First-principles data

* InPdTm (P-62m): r2SCAN CIELAB a* 1
* ordered Mg0.2Cd0.8Te (I-4m2): r²SCAN+rVV10 mean onsite force constant of the magnesium atoms 80 N/m, mean onsite force constant of the cadmium atoms 77 N/m, mean onsite force constant of the tellurium atoms 102 N/m
* RhSb3 (Im-3): revTPSS atomic volume 25 A^3/atom; vs measured: volume 24.59 Å³/atom (diffraction)
* AgLaOS (001) [P4/nmm] on top of NaMgAs (001) [P4/nmm]: r²SCAN+rVV10 ideal work of separation (W_sep) 1.18 J m⁻², dipole potential step across the interface 2.39 eV
* In0.625Al0.375As0.4375P0.5625/In0.3125Al0.6875As0.3125P0.6875 interface, coherently strained to (110)-oriented GaAs: HSE06 + spin-orbit coupling E_c(second layer) - E_c(first layer) 0.029 eV
* CoZr3C (Cmcm): r²SCAN + spin-orbit coupling MAE per unit volume 0.047 MJ/m³, E_MAE 0.025 meV per magnetic atom
* CaN (C2/m): r2SCAN Ca a-axis RMS displacement at 298 K 0.086 Å, square root of the b-axis mean-square displacement of Ca at 298 K 0.083 Å, r.m.s. amplitude of thermal vibration of Ca along the c-axis at T = 298 K 0.082 Å, N a-axis RMS displacement at 298 K 0.097 Å, square root of the b-axis mean-square displacement of N at 298 K 0.099 Å, r.m.s. amplitude of thermal vibration of N along the c-axis at T = 298 K 0.095 Å
* CaPtO3 (001) [Cmcm] on top of RbTmO2 (0001) [R-3m]: r²SCAN+rVV10 ideal work of separation (W_sep) 1.05 J m⁻², dipole potential step across the interface 3.21 eV
* Ru2MnV5 (I4/mmm): r²SCAN + spin-orbit coupling MAE per unit volume -0.13 MJ/m³, E_MAE -0.014 meV per magnetic atom
* tantalum nitride (100) [Fm-3m] on top of lithium niobate (11-20) [R3c]: r²SCAN+rVV10 dipole potential step across the interface -0.82 eV
* Au3PtIr2La6 (C2/m): r2SCAN principal component of the electric field gradient at the iridium site -5.52 ×10²¹ V/m², iridium electric field gradient (EFG) asymmetry parameter 0.15, magnitude of the Ir quadrupole coupling constant 109 MHz, highest-frequency Ir NQR line 54.7 MHz, principal component of the electric field gradient at the platinum site -5.34 ×10²¹ V/m², platinum electric field gradient (EFG) asymmetry parameter 0.28
* I-42d MgGeAs2(001) on P-4m2 AlInAs2(001) [zincblende (100)]: r²SCAN+rVV10 with HSE06 band edges (remark: not checked against measurements) E_v(film) - E_v(substrate) 0.00 eV, E_c(film) - E_c(substrate) 0.12 eV
* Au3Pd3Mn2 (Immm): r²SCAN + spin-orbit coupling MAE per unit volume 0.22 MJ/m³, E_MAE 0.086 meV per magnetic atom, anisotropy field 0.68 T, κ (magnetic hardness) 0.65
* CaHfTi2O7 (P-1), Hf vacancy, site 2i at 0.25 1.0 0.48: r²SCAN with HSE06 band edges number of unpaired spins in charge state +4 2
* ZnIr2MgSc4 (R-3m): r2SCAN principal component of the electric field gradient at the iridium site -1.78 ×10²¹ V/m², iridium electric field gradient (EFG) asymmetry parameter 0.00
* ordered Sc0.25Al0.75N (Cm), N self-interstitial: r²SCAN with HSE06 band edges charge-state transition level (3+/2+) referenced to the VBM 0.41 eV